Calculated properties

1. monoclinic Cu3Ni2 [C2/m]: PBEsol volume per atom 10.9 Å³/atom
2. rutile hafnium(IV) oxide, +1.5% biaxial strain in the (001) plane: PBE volume per atom 13.1 Å³/atom [expt.: unstrained HfO2 (P21/c): volume = 11.53 Å³/atom (diffraction)]
3. tetragonal AgNiSi4 [P4/mmm]: PBEsol volume per atom 15.4 Å³/atom
4. KBiTi2O6 [Fm-3m], at 6 GPa: SevenNet-0 (machine-learned potential) volume per atom 11.7 Å³/atom
5. tetragonal In2Na [I4/mmm]: MACE-MPA-0 (machine-learned potential) volume per atom 26.9 Å³/atom
6. hexagonal InLa2 [P63/mmc], +1% biaxial strain in the (0001) plane: PBEsol volume per atom 31.4 Å³/atom
7. orthorhombic dirubidium trisulfide (Rb2S3) [Cmc21], -1% biaxial strain in the (100) plane: PBE volume per atom 31.7 Å³/atom [expt.: unstrained Rb2S3 (Cmc21): volume = 30.28 Å³/atom (diffraction)]
8. TaNbSb2 [Cc]: PBEsol volume per atom 20.7 Å³/atom
9. monoclinic SnIn2Cd3O8 [Cm]: MACE-MPA-0 (machine-learned potential) volume per atom 14.9 Å³/atom
10. Ti3Pb [P63/mmc], +1.2% biaxial strain in the (0001) plane: EAM (force field) volume per atom 22.4 Å³/atom
11. PdCoSn2 [Pnnm]: PBEsol volume per atom 18.2 Å³/atom
12. orthorhombic Ga5BAs6 [Pmm2]: PBEsol volume per atom 21.0 Å³/atom
13. monoclinic W2CdZnO8 [P2], -0.8% uniaxial strain along [100]: PBE volume per atom 12.3 Å³/atom
14. CdZnCl4 [I-4], -1.5% biaxial strain in the (100) plane: PET-MAD-S 1.6 (machine-learned potential) volume per atom 28.1 Å³/atom
15. cubic copper(II) aluminate (CuAl2O4) [Fd-3m]: CHGNet 0.3.0 (machine-learned potential) volume per atom 9.7 Å³/atom [expt.: volume = 9.33 Å³/atom (diffraction)]
16. monoclinic Ga5In2As2Sb5 [Cm], +0.5% biaxial strain in the (100) plane: PBEsol volume per atom 28.6 Å³/atom